crystal, symmetry, case, functional, volume [Å³/atom], experimental value
InZnSc, F-43m, -, WC, 20.6, -
Ru (ruthenium), -, uniaxial strain ε = +1.5% along [0001], hybrid DFT (HSE06), 13.3, unstrained Ru (P63/mmc): volume 13.57 Å³/atom (diffraction)
Ta3ZrC4, Pmmm, -, DFT (PBEsol), 11.3, -
YSi (yttrium monosilicide), P2_1/m, -, DFT (r2SCAN), 21.7, -
GaInAuTi, Pmmm, -, HISS, 17.4, -
GaAlTeSe2, Cm, -, r2SCAN+D3(BJ), 24.9, -
RhPdO2, R-3m, -, DFT (r2SCAN), 12.0, -
Hg3BeSeTe3, Pmm2, -, PET-MAD-S 1.6+D3(BJ) (machine-learned potential), 29.9, -
ordered Al0.5Ga0.5P0.25As0.25Sb0.5, Amm2, -, HSE03, 25.3, -
ordered Ta2.5Nb0.5C2, P4/m, under an applied pressure of 3 GPa, r2SCAN+SOC, 11.9, -
GaCdSbTe, R3m, -, DFT (PBEsol), 31.2, -
CuMoNbTi, F-43m, -, hybrid DFT (HSE06), 15.5, -
AsSeCl, C2/m, -, r2SCAN+D3(BJ), 24.6, -
GaSr2Si3, Pmm2, -, DFT (r2SCAN), 23.2, -
BiBa4Te2Br, I4/mmm, -, SCAN+rVV10, 42.7, -
CsCl-type ruthenium aluminide, -, "biaxial ε_∥ = -1%, (110) plane", PET-MAD-S 1.6 (machine-learned potential), 13.1, unstrained RuAl (Pm-3m): volume 13.39 Å³/atom (diffraction)